Computed values

Q: What does GW (G₀W₀@PBE) give for NbO$_{5}$Ta in Pm?
A: The theoretical band gap is 3.23 eV.

Q: What does LDA (VWN) give for N$_{3}$Nb$_{2}$Zr in P-3m1?
A: The theoretical band gap is 0.00 eV.

Task: estimate the PBEsol+D3(BJ) result for wurtzite beryllium oxide (+1.6% strain along the [0001] axis, no transverse cell relaxation).
Answer: theoretical band gap 7.42 eV
Experiment gives unstrained BeO (wurtzite, P63mc) a band gap of 10.6 eV.

Task: estimate the PBEsol0 result for CdPbSeTe in R3m (-1.6% [0001] uniaxial strain).
Answer: theoretical band gap 1.10 eV

Task: estimate the DFT (LDA) result for AlCu$_{3}$ in Pmmm.
Answer: theoretical band gap 0.00 eV

Task: estimate the PBE0 result for zinc-blende HfC in F-43m (remark: doubtful: the step to a band edge, which was taken from another method's bands, may not hold here).
Answer: theoretical band gap 1.65 eV

Q: What does optB88-vdW give for In$_{2}$STe in Ima2 (remark: doubtful: so small a gap may close between the k-points)?
A: The theoretical band gap is 0.08 eV.

Q: What does BLYP give for CuKMoN$_{2}$ in P-4m2 (-0.5% [100] uniaxial strain)?
A: The theoretical band gap is 0.00 eV.